RbNiFeAs2 [I-4m2] was studied in PBE, where its density equals 5.504 g/cm³, its mean distance to the nearest neighbour equals 2.572 Å, its lattice constant a equals 3.817 Å, its lattice constant c equals 14.49 Å and its mean distance from the Rb site to its 20 nearest neighbours equals 3.815 Å.
Within PBEsol, a sheet of Hf3SnS8 is found to have a formation energy of -1.3 eV per atom.
Within LDA, CdZn3O4 [Cm] is found to have a theoretical band gap of 0.2 eV. In the lab, CdZn3O4 (alloy, P63mc) shows a band gap of 2.46 eV (film, near-band-edge luminescence).
Within SevenNet-l3i5 (machine-learned potential), Al2S3 [R-3c] (+1% (0001) biaxial strain) is found to have a volume of 18 Å³ per atom.
Within HSE06@PBE, CsO3Cl [Pnma] (+3.6% biaxial strain in the (001) plane) is found to have a theoretical smallest direct gap of 7.303 eV.
PbZnTe2 [R3m] was studied in PET-OMAD-S (machine-learned potential), where its volume equals 36 Å³ per atom.
CrCuSeTe [P3m1] ([0001] axis strained uniaxially by -0.8%) was studied in LDA, where its magnetic moment equals 0.8 μB per atom.
Al3P2As [P3m1] ([0001] axis strained uniaxially by -0.5%) was studied in PBEsol, where its volume equals 21 Å³ per atom.